First-principles data

With DFT (r2SCAN), we obtain for a (010) film of YScInN3 (about 7 Å thick (on the ordered crystal's own axes), with Ga for the outermost Y) an electron affinity of 3.97 eV.

Calculations on an atomically thin sheet of SnPtSe4 (space group #10) (layer count 1) with WC yield an electron affinity of 4.60 eV.

Calculations on InAl2PAs2 (space group #8) with SevenNet-0+D3(BJ) (machine-learned potential) yield a lowest optical phonon at the zone centre (negative if imaginary) of 73.55 cm⁻¹.

With DFT (PBEsol), we obtain for Ba2H3NO6 (space group #189) a volume of 12.9 Å³ per atom. As measured, it has a volume of 13.09 Å³/atom (150 K, diffraction).

With DFT (r2SCAN), we obtain for a (010)-oriented surface of alumotantite (AlTaO4) (11.3 Å thick film) a surface energy of 1.40 J/m².

Calculations on the (11-20) surface of LiFeN (space group P63mc) (5.9 Å film) with PW91 (remark: doubtful) yield a calculated band gap of 0.00 eV.

With DFT (PBEsol), we obtain for a (100)-oriented surface of VMnC (space group #119) (5.9 Å thick film) (remark: doubtful) a mean distance to the nearest neighbour of 1.916 Å, a distance between the film's outermost nuclei of 4.309 Å and a shortest distance between two atoms of 1.805 Å.

Calculations on an atomically thin sheet of Janus SnSSe (space group #156) (layer count 1) with hybrid DFT (HSE06) yield a calculated band gap of 1.64 eV. In experiments on SnSSe (alloy, P-3m1), the band gap is 1.59 eV (nanostructure, diffuse reflectance).

With DFT (PBEsol), we obtain for Zn_{Ga} (site 1 of 4) in Ga6AsSb5 (space group #25) (site fraction 1/12) a substitution energy of 0.36 eV.

With DFT (PBE), we obtain for a (10-10)-oriented surface of W2Mo (space group #164) (7.7 Å thick film) a density of states within about 0.2 eV of the Fermi level of 0.884 states/eV per atom.

Calculations on a sheet of 1T-HfS2 (space group P-3m1) (1 layer) with optB88-vdW (remark: doubtful: it includes the strain energy of another functional's geometry) yield a formation energy of -1.73 eV per atom.

With DFT (PBEsol), we obtain for a (010)-oriented surface of IrPtSi2 (space group #26) (12.0 Å thick film) a mean distance to the nearest neighbour of 2.385 Å, a distance between the film's outermost nuclei of 10.81 Å and a shortest distance between two atoms of 2.341 Å.

Calculations on a neutral Ti vacancy in ZrTiSi4 (space group Amm2) (30-atom cell) with DFT (PBEsol) yield a density of states within about 0.4 eV of the Fermi level of 0.255 states/eV per atom.

Calculations on the (11-20) surface of ScAlO3 (space group R3c) (7.6 Å film) with DFT (PBEsol) yield a mean distance to the nearest neighbour of 1.896 Å, a distance between the film's outermost nuclei of 6.659 Å and a shortest distance between two atoms of 1.804 Å.

Calculations on neutral V_{Te} (site 5 of 6) in a sheet of Bi3SbTe6 (periodic cell with 20 atoms) with DFT (PBEsol) yield a height between the outermost atoms of 7.406 Å, a mean outward shift of the defect site's first shell of neighbours of -0.076 Å and a largest shift of a host atom of 0.183 Å.

Calculations on Fe3Co (space group #123) with WC yield a density of states within about 0.4 eV of the Fermi level of 0.659 states/eV per atom, a spin polarisation near the Fermi level of 1.79 % and a largest spin moment on one atom of 2.583 μB.

With DFT (r2SCAN), we obtain for GaAlO3 (space group #155) a calculated band gap of 4.91 eV. In experiments on GaAlO3 (alloy, R-3c), the band gap is 6.45 eV (film, XPS energy-loss onset).

With DFT (PBE), we obtain for a (11-20)-oriented surface of WMoN2 (space group #156) (7.3 Å thick film) (remark: doubtful: it includes the strain energy of another functional's geometry) a surface energy of 1.27 J/m².

Calculations on a (110)-oriented surface of GeO2 (space group #20) (13.2 Å thick film) with DFT (PBE) (remark: doubtful: it includes the strain energy of another functional's geometry) yield a surface energy of 1.11 J/m².

With DFT (r2SCAN), we obtain for a (001)-oriented surface of Hf2TaC3 (space group #71) (14.5 Å thick film) a surface energy of 3.61 J/m².

With PBE+D3(BJ), we obtain for InGa3Se4 (space group #8) a calculated band gap of 0.56 eV.

Calculations on Au_{Cu} in Cu2Al3 (space group #166) (doped with 7.14% gold) with DFT (PBE) yield a density of states within about 0.4 eV of the Fermi level of 0.323 states/eV per atom.

Calculations on Cd3Hg2STe4 (space group #8) with Stillinger-Weber (force field) yield a bulk modulus of 47 GPa.

With hybrid DFT (HSE06), we obtain for a (110)-oriented surface of SnSiO4 (space group #20) (15.4 Å thick film) a calculated band gap of 4.41 eV.

With DFT (PBEsol), we obtain for a (11-20)-oriented surface of TaNb3Mo2 (space group #164) (6.8 Å thick film) a surface energy of 2.74 J/m².

With DFT-LDA, we obtain for a (001)-oriented surface of FeB-type HfSi (space group #62) (10.3 Å thick film) a surface energy of 2.71 J/m².

With MACE-MPA-0+D3(BJ) (machine-learned potential), we obtain for a (001)-oriented surface of theta-Al2O3 (16.5 Å thick film) a surface energy of 1.75 J/m². In the lab, Al2O3 (phase not stated) shows a mean surface energy of 0.905 J/m² (polycrystal).

Calculations on an atomically thin sheet of Hf3S4Se2 with DFT (PBEsol) (remark: doubtful) yield an electron affinity of 5.02 eV.

Calculations on a sheet of Sn3S2Se4 (space group Cm) (2 layers) with HSE06@PBE (remark: doubtful) yield an electron affinity of 4.97 eV.

With DFT (PBEsol), we obtain for a (11-20)-oriented surface of CSi2 (space group #156) (8.0 Å thick film) a density of states within about 0.2 eV of the Fermi level of 0.197 states/eV per atom.

With SevenNet-0+D3(BJ) (machine-learned potential), we obtain for neutral Se_{S} in Ga4Se3S (space group #156) (32-atom supercell, referenced to the pure elements) a formation energy of 0.23 eV.

With DFT (r2SCAN), we obtain for a (10-10)-oriented surface of hexagonal Laves phase CaMg2 (16.2 Å thick film) a mean distance to the nearest neighbour of 3.239 Å, a distance between the film's outermost nuclei of 14.59 Å and a shortest distance between two atoms of 3.062 Å.